Computed values

tetragonal RuAl2 in #139 was studied in SCAN, where its volume equals 13.5 Å³ per atom.
monoclinic In3GaSe3S in #8 (under biaxial strain of +1% in the (100) plane) was studied in rev-vdW-DF2, where its volume equals 28.1 Å³ per atom.
LaSi3 in Pm-3m was studied in r2SCAN meta-GGA, where its volume equals 20.1 Å³ per atom.
Within PET-MAD-S 1.6 (machine-learned potential), orthorhombic HfTiRh6In4 in #38 (under biaxial strain of -1% in the (001) plane) (remark: doubtful: it relaxed to a cell whose proportions differ from the given one's by over 8%) is found to have a volume of 16.2 Å³ per atom.
rhombohedral Ti3Te4 in #148 (under biaxial strain of -1% in the (0001) plane) was studied in DFT (PBEsol), where its volume equals 26.8 Å³ per atom.
Ag2ZnSnS4 in P-42c was studied in MACE-MPA-0 (machine-learned potential), where its volume equals 23.6 Å³ per atom.
tetragonal TaVP2O10 in #99 (under 6 GPa pressure) was studied in r2SCAN meta-GGA, where its volume equals 11.0 Å³ per atom.
monoclinic H2CdF4 in #12 was studied in rev-vdW-DF2, where its volume equals 10.9 Å³ per atom.
Within TM, Al3N2As in Cmc21 (+1.5% biaxial strain in the (001) plane) is found to have a volume of 13.6 Å³ per atom.
tetragonal ScTiHf2Pd12 in #139 (uniaxially strained by -1.5% along [100]) was studied in r2SCAN meta-GGA, where its volume equals 15.4 Å³ per atom.
Within PET-MAD-S 1.6 (machine-learned potential), rhombohedral Pb2Ge3Se5 in #166 is found to have a volume of 25.3 Å³ per atom.
Within DFT-LDA, tetragonal UCoGa5 in #123 is found to have a volume of 16.0 Å³ per atom. In experiments on it, the volume is 17.21 Å³/atom (diffraction).
Within r²SCAN+D3(BJ)-ATM, C4H6N2S4 in P-1 (at 1 GPa) is found to have a volume of 12.0 Å³ per atom.
tetragonal Pb8S3Se4Te in #123 was studied in SCAN+rVV10, where its volume equals 28.5 Å³ per atom.
Within EAM (force field), monoclinic Fe3Co4Pd in #6 (under biaxial strain of -0.75% in the (001) plane) is found to have a volume of 11.7 Å³ per atom.
Within rVV10, monoclinic C6H6INO in #4 (under 1.5 GPa pressure) is found to have a volume of 10.4 Å³ per atom.